- K2VCS (P-6m2): BLYP volume 24.3 Å³/atom
- Pb3S2Se (P-3m1), uniaxial strain ε = -0.75% along [0001]: GGA-PBEsol volume 26.5 Å³/atom
- GeSi7 (P-4m2): GGA-PBE volume 20.8 Å³/atom
- Pb2SnHgTe4 (P4/mmm): GGA-PBEsol volume 31.3 Å³/atom
- PdAg3 (I4/mmm), +3% uniaxial strain along [001]: GGA-PBE volume 17.2 Å³/atom
- FePt2Ni (P4/mmm): EAM (force field) volume 12.7 Å³/atom
- YBa2TaO6 (P4/mmm), at 12 gigapascals: CHGNet 0.3.0 (machine-learned potential) volume 14.6 Å³/atom
- beta-Si3N4, at 4 GPa, starting from the P63/m structure: GGA-PBEsol volume 10.3 Å³/atom; vs measured: Si3N4 (P63/m) at ambient pressure: volume = 10.40 Å³/atom (295 K, diffraction)
- SiGe (P3m1), at 2 gigapascals: Tersoff (force field) volume 20.8 Å³/atom
- WC-type NbN: r²SCAN volume 10.8 Å³/atom; vs measured: volume = 10.44 Å³/atom (diffraction)
- ScGaAlN3 (Imm2), +2% isotropic strain within the (001) plane: PET-MAD-S 1.6+D3(BJ) (machine-learned potential) volume 9.9 Å³/atom
- CsNa2CuS2 (P4mm): PET-MAD-S 1.6+D3(BJ) (machine-learned potential) volume 27.4 Å³/atom
- PdNiSi2 (Pmn2_1): r²SCAN volume 13.4 Å³/atom
- NaHF2 (R-3m): PET-MAD-S 1.6+D3(BJ) (machine-learned potential) volume 11.5 Å³/atom; vs measured: volume = 11.98 Å³/atom (diffraction)
- HfZrTi2N4 (Pmmm), -2.4% isotropic strain within the (100) plane: SevenNet-l3i5 (machine-learned potential) volume 10.6 Å³/atom
- delta-MoN (P6_3mc): SevenNet-0 (machine-learned potential) volume 10.2 Å³/atom; vs measured: volume = 10.01 Å³/atom (diffraction)